| Formula | Symmetry | System | Theory | Remark | Result | experiment |
|---|---|---|---|---|---|---|
| Ga₃AlC₂O₂ | Fmm2 | - | HSE06 | - | volumetric mass density 5.101 g/cm3; mean nearest-neighbor separation 1.918 Å; cell parameter a 6.648 Å; cell parameter along the b axis 6.664 Å; unit-cell edge length c 8.586 Å; average bond length from Al to its 4 closest atoms 1.916 Å | - |
| CsCdBi intermetallic | P4/nmm | under +1.8% shear between [100] and [001] | PBEsol | - | lowest zone-center optical phonon frequency (negative if imaginary) 23.45 cm-1 | - |
| C40 vanadium disilicide | P6₂22 | - | PBEsol | - | volume 12.4 Å³/atom | volume 12.82 Å³/atom (diffraction) |
| Hf₃Sn intermetallic | Pm3̄m | - | HSE06 | - | volume 21.8 Å³/atom | - |
| Sc3Cu4Si2 | P-62m | - | PBEsol | - | volume 15.1 Å³/atom | - |
| C₂HgN₂S₂ | C2/m | pressure: 1.5 GPa | HSE06+D3 | - | cell parameter a 10.75 Å; cell parameter along the b axis 3.895 Å; unit-cell edge length c 6.249 Å; volumetric mass density 4.024 g/cm3; mean nearest-neighbor separation 1.481 Å; min. Hg–1NN distance 2.421 Å | C2HgN2S2 (C2/m): a = 10.878, b = 4.042, c = 6.435 Å (single crystal, single-crystal diffraction, on the paper's own axes); C2HgN2S2 (C2/m) at ambient pressure: density 3.7 g/cm³ |
| Ir₅Rh₃ intermetallic | P4/mmm | - | PBEsol | without LO-TO splitting | top zone-centre optical mode 221 cm-1 | - |
| In₄B₂As₃Sb₃ | P3m1 | - | r2SCAN | - | DOS within ~0.4 eV of EF 0.119 states/eV per atom | - |
| BaRh₃Al₂ intermetallic | P6/mmm | constrained to the BaRh₃Sn₂ lattice | PBEsol | - | intraband plasma frequency ωp (isotropic average) 4.588 eV; free-carrier plasma energy in the ab plane 3.190 eV; c-axis Drude plasma frequency 6.541 eV; orientationally averaged ρλ figure of merit 14.36 10⁻¹⁶ Ω m²; resistivity–mean free path product in the basal plane 24.31 10⁻¹⁶ Ω m²; ρλ figure of merit for c-axis transport 7.894 10⁻¹⁶ Ω m² | - |
| ReWSSe₃ | Pmn2₁ | - | HSE06 | - | computed band-gap energy 0.00 eV | - |
| VAg₂PO₆ | C2/m | pressure: 4 GPa | HSE06 | - | computed minimum direct band gap 3.276 eV | - |
| Sr₅BaO₂S₄ | Cm | - | SevenNet-0 (machine-learned potential) | - | volume 25.2 Å³/atom | - |
| KIrSe2 | R3m | - | SevenNet-l3i5 (machine-learned potential) | - | elastic stiffness c44 19.78 GPa; Poisson's ratio (Voigt–Reuss–Hill average) 0.320; speed of sound (longitudinal, polycrystalline) 3.676 km s⁻¹; polycrystalline transverse sound velocity 1.891 km s⁻¹; ΘD (elastic) 218.7 K | - |
| TaB₂F₈ | C2/m | - | HSE06 | doubtful: it includes the strain energy of another functional's geometry | ΔEf -2.42 eV/atom | - |
| Ba2SrMgS4 | P2/m | - | r2SCAN+SOC | - | mh* (harmonic average over directions) 0.577 m0 | - |
| Ni3CuPt2 | C2/m | - | HSE06 | - | ΔEf -0.24 eV/atom | - |
| strontium ruthenium nickel silicide SrRuNiSi₂ | I4̄m2 | - | PET-OMat-S (machine-learned potential) | - | G_VRH 61.31 GPa; aggregate Young's modulus Y (VRH) 146.9 GPa; elastic stiffness c11 192.2 GPa; elastic stiffness c12 63.99 GPa; elastic stiffness c13 50.13 GPa; elastic stiffness c33 83.95 GPa | - |
| AuPS₂ | Cm | [001] axis strained uniaxially by +0.8% | r2SCAN+D4 | - | volume 21.8 Å³/atom | - |
| Pt₃Te₂Se₄ | Cm | - | rVV10 | - | DOS within ~0.4 eV of EF 0.350 states/eV per atom; G_VRH 30.54 GPa; aggregate Young's modulus Y (VRH) 77.57 GPa; ω_max(Γ) of the simulation cell 190.5 cm-1; Poisson's ratio (Voigt–Reuss–Hill average) 0.270 | - |
| Mg2Cd2Se2TeS | P1 | - | HSE06 | - | ΔEf -1.03 eV/atom | - |
| MgPt₂Sn intermetallic | I4/mmm | - | r2SCAN | - | lowest zone-center optical phonon frequency (negative if imaginary) 64.75 cm-1 | - |
| rock-salt ScSe | Fm-3m | +2% biaxial strain in the (001) plane | HSE06 | - | DOS within ~0.2 eV of EF 0.502 states/eV per atom; average Fermi velocity 8.034 10⁵ m/s; strain energy Es 11.33 meV/atom; average in-plane stress (tensile positive) 4.141 GPa | - |
| IrCdRbI₂Br₂Cl₂ | P1 | - | r2SCAN | doubtful | mh* (harmonic average over directions) 2.203 m0 | - |
| barium strontium copper oxide BaSrCu₃O₅ | Amm2 | under biaxial strain of -1% in the (001) plane | MACE-MPA-0 (machine-learned potential) | - | lowest zone-center optical phonon frequency (negative if imaginary) 10.56 cm-1 | - |
| bcc vanadium | - | [111] axis strained uniaxially by +1.5% | LDA | - | average Fermi velocity 3.928 10⁵ m/s; intraband plasma frequency ωp (isotropic average) 8.271 eV; free-carrier plasma energy in the ab plane 8.242 eV; c-axis Drude plasma frequency 8.330 eV; orientationally averaged ρλ figure of merit 3.398 10⁻¹⁶ Ω m²; resistivity–mean free path product in the basal plane 3.444 10⁻¹⁶ Ω m² | unstrained V (Im-3m): plasma energy 5.2 eV, plasma energy 4.92 eV (from infrared Drude fit, optical) |
| Na₅PS | P4/mmm | - | PBEsol | doubtful | ⟨ε∞⟩ 6.258; n∞ (orientational average) 2.502 | - |
| La₄Pt₂Cu₅Ag intermetallic | Fmm2 | - | rev-vdW-DF2 | doubtful: it includes the strain energy of another functional's geometry | ΔEf -0.50 eV/atom | - |
| wurtzite ZnTe | P63mc | - | PBEsol | - | computed band-gap energy 1.29 eV | ZnTe (P63mc): band gap 2.3 eV (nanostructure, micro-photoluminescence of single nanowires at room temperature) |
| GeSb2Te4 | R3m | - | r2SCAN+rVV10 | without LO-TO splitting | top zone-centre optical mode 186 cm-1 | GeSb2Te4 (alloy, R-3m): highest zone-centre phonon 172.5 cm⁻¹ (film, Raman scattering at 633 nm) |
| scandium gallium aluminum nitride Sc₂GaAlN₄ | P4/mmm | pressure: 3 GPa | HSE06 | - | cell parameter a 3.055 Å; unit-cell edge length c 8.671 Å; volumetric mass density 4.979 g/cm3; mean nearest-neighbor separation 2.129 Å; min. Sc–1NN distance 2.139 Å; longest Sc bond length in the first coordination shell 2.196 Å | - |
| zirconium antimonide Zr₃Sb₂ | R3̄m | - | r2SCAN | - | ΔEf -0.57 eV/atom | - |
| titanium zirconium selenide TiZrSe₄ | P3̄m1 | - | rev-vdW-DF2 | - | DOS within ~0.2 eV of EF 0.220 states/eV per atom | - |